crystal  symmetry  case  functional  average volume per atom [Å^3/atom]  expt.
Nb3BS  Cmcm, #63  -  r2SCAN+rVV10  14.9  -
CaNi4Cd2  P42/mnm  -  DFT-r2SCAN  16.1  -
K2Tl10U3O15  Cm  -  DFT-PBEsol  19.2  -
NiSe2  Fd-3m, #227  -  r2SCAN+rVV10  19.5  NiSe2 (Pa-3): volume 17.65 Å³/atom (diffraction)
IrCuAs4  P2/m, #10  -  r2SCAN+rVV10  17.8  -
ThCr2Si2-type BaRu2As2  -  treated as non-magnetic  DFT-r2SCAN  21.5  -
ordered LiBa0.5Ca0.5H3  R3, #146  -  DFT-r2SCAN  11.4  -
Hf2OsIr2Pt3  C2/m, #12  -  DFT-r2SCAN  15.6  -
cubic CaSiO3 perovskite  Pm-3m, #221  -  r2SCAN+rVV10  9.1  CaSiO3 (P-1): volume 12.56 Å³/atom (diffraction)
Co2S  Fm-3m, #225  -  DFT-PBE  11.3  -
Gd2Pt6Cu2B  Amm2  -  DFT-r2SCAN  16.4  -
Sr2SnP2  Pnma, #62  -  r2SCAN+rVV10  29.9  -
CsFe2P2  I4/mmm, #139  treated as non-magnetic  DFT-PBE  20.8  -
NaCl-type CeN  -  treated as non-magnetic  DFT-PBE  16.1  CeN (Fm-3m): volume 15.73 Å³/atom (diffraction)
Ta5Ga3  P63/mcm, #193  -  DFT-r2SCAN  16.8  -
α-CdSO4  -  -  DFT-PBE  13.1  volume 12.12 Å³/atom (diffraction)
Ta3Ir2Pd7  C2/m, #12  -  DFT-r2SCAN  15.1  -
Er2NiSn6  Cmmm, #65  -  DFT-r2SCAN  23.9  -
PtInCl7  C222, #21  -  r2SCAN+rVV10  28.7  -
Zr2GaAl2Sn  Pmma, #51  -  DFT-r2SCAN  19.5  -
alpha-ZrSi  -  -  DFT-r2SCAN  17.7  volume 17.41 Å³/atom (diffraction)
L12 Pt3Zn  -  -  DFT-PBE  15.2  volume 14.75 Å³/atom (diffraction)
Ba5LaBi3  Fmmm, #69  -  DFT-PBE  43.9  -
PrNiH3  Cmcm, #63  -  DFT-r2SCAN  10.7  -
LiY2O2N  P-3m1, #164  -  DFT-r2SCAN  13.1  -
ErNi3Al9  R32  -  DFT-r2SCAN  15.8  volume 16.05 Å³/atom (diffraction)
Ba5Nb2O10  C2, #5  -  r2SCANh  16.4  -
URh2B2C  I4/mmm  -  DFT-r2SCAN  12.3  -
LaCu2Sn2  P4/nmm, #129  -  DFT-r2SCAN  21.5  volume 20.94 Å³/atom (diffraction)
Tl3SbS3  R3m  -  r2SCAN+rVV10  27.6  -
Th2Au  I4/mcm, #140  -  DFT-r2SCAN  28.0  volume 27.79 Å³/atom (diffraction)
CaLaAgSi2  Cmcm, #63  -  DFT-r2SCAN  23.6  -